First-principles data

Y-Pd-Sn compound YPd5Sn [P4/mmm, tetragonal]; r2SCAN+rVV10; computed band gap Eg 0.00 eV
zirconium iron antimonide ZrFeSb [F-43m, cubic]; r2SCAN meta-GGA; bulk modulus B0 115 GPa
ordered InAs0.75P0.25 [Pmm2, orthorhombic]; HSE06 with spin-orbit coupling where it matters, averaged at 300 K, over all directions; HSE06 mean hole effective mass mh* 0.42 m_0
Nb5Si3N [P63/mcm], (10-10) surface; r2SCAN meta-GGA; electron work function 4.74 eV
Ta-Nb compound Ta4Nb3 [R-3m, rhombohedral], (11-20) facet; r2SCAN meta-GGA; electron work function 4.71 eV
yttrium indium sulfide YIn3S6 [P2_1/m, monoclinic]; r2SCAN+rVV10; net magnetization 0.00 μB/atom
potassium barium tin telluride K2BaSnTe4 [I-42m, tetragonal]; HSE06 hybrid DFT; computed min. direct gap 1.72 eV; computed fundamental gap including spin–orbit effects 1.63 eV; calculated density 4.57 g/cm^3; formation energy with respect to competing phases 5 meV/atom [experiment: K2BaSnTe4 (cubic): density = 4.745 g/cm³ (single crystal, calculated from X-ray cell)]
Sc4BiS2 [Cmcm]; r2SCAN meta-GGA; elongation of the equilibrium crystal shape 1.31; flatness of the equilibrium crystal shape 1.01; percentage area of the main crystallographic form in the equilibrium habit 59 %; mean surface energy of the equilibrium morphology 0.857 J m⁻²; formation energy ΔEf for a 5 nm crystallite -1.336 eV per atom; sphericity (Wulff construction) 0.88
Mg16Sn8Ge8P31N [P1, triclinic], (1 -1 0) facet; r2SCAN meta-GGA; E_surf 0.80 J m⁻²
gadolinium ruthenium oxide Gd5Ru2O12 [C2/m, monoclinic]; r2SCAN meta-GGA; V/N 13.6 Å3/atom
iron cobalt silicide FeCoSi2 [P2_1, monoclinic]; DFT (PBEsol); V/N 10.7 Å3/atom
Y3SbO7 [Cmcm, orthorhombic]; HSE06 with spin-orbit coupling where it matters, at 300 K; n-type DOS effective mass md* at the HSE06 level 0.55 m_0
ZrPtGe2 [P4/nmm], (001) surface; r2SCAN meta-GGA; E_surf 1.35 J m⁻²
SrCaGe [Pnma]; the study of doping limits (r2SCAN+rVV10, against HSE06's band edges); n-type doping limit below the conduction band minimum -0.658 eV; p-type Fermi level limit above Ev -0.56 eV
Ag8Hg7CrSb8Se16 [P1, triclinic]; r2SCAN+rVV10; calculated density 7.15 g/cm^3; formation energy with respect to competing phases 116 meV/atom; energy of cohesion 2.62 eV per atom
scandium indium sulfide ScIn3S6 [R3, rhombohedral]; HSE06 hybrid DFT; formation energy per atom -1.00 eV per atom
Li2ThN2 [P-3m1]; r2SCAN meta-GGA; V/N 13.0 Å3/atom [experiment: Li2ThN2 (P-3): volume = 13.11 Å³/atom (diffraction)]
Heusler Fe2TiAl; r2SCAN meta-GGA; V/N 12.1 Å3/atom
InSb3Te6 [R3m, rhombohedral]; HSE06+D3; computed band gap Eg 0.00 eV
Y3Ga5O12 [Ia-3d]; a search for hops corrected in HSE06 (with a learned potential, which alone relaxed some or all structures); HSE06 hydrogen interstitial migration energy for three-dimensional diffusion 0.465 eV
aluminum monotelluride [P6_3/mmc, hexagonal]; r2SCAN+rVV10; shear modulus G 16 GPa; Young's modulus (Y) 39 GPa
CaMn(C3H2O4)2·4H2O [C2/c, monoclinic]; r2SCAN+U+rVV10; calculated density 2.11 g/cm^3; formation energy with respect to competing phases 71 meV/atom
tantalum vanadium carbide Ta3V3C [Fd-3m, cubic]; r2SCAN meta-GGA; formation energy per atom -0.34 eV per atom
BaLa2ZnO5 [I4/mcm]; r2SCAN meta-GGA; bulk modulus B0 118 GPa
NdNiP2 [Pnma]; r2SCAN meta-GGA; bulk modulus B0 105 GPa
Ac-Zn compound AcZn [Pm-3m, cubic], (1 1 0) facet; RPBE; energy of nitrogen adsorption with the revised Perdew–Burke–Ernzerhof (RPBE) functional -0.91 eV
strontium zinc arsenide SrZn2As2 [Pnma, orthorhombic], (0 0 1) facet; r2SCAN meta-GGA; E_surf 0.68 J m⁻²
Sc3SiN2 [P6_3/mmc, hexagonal]; r2SCAN+rVV10; net magnetization 0.00 μB/atom
platinum gallium germanide Pt11GaGe24 [P2/m, monoclinic]; r2SCAN meta-GGA; bulk modulus B0 108 GPa
zirconium tungsten silicide ZrWSi [Pnma, orthorhombic]; r2SCAN meta-GGA; shear modulus G 115 GPa; Young's modulus (Y) 288 GPa
Y7AlCr8Te8O48 [P-1, triclinic], (10-11) facet; r2SCAN+U (remark: may be polar); E_surf 1.24 J m⁻²
Sc-Co-Ni compound Sc4CoNi2 [R-3m, rhombohedral]; r2SCAN meta-GGA; calculated density 4.86 g/cm^3; formation energy with respect to competing phases 56 meV/atom; energy of cohesion 4.61 eV per atom; DOS at the Fermi level 0.50 per eV per atom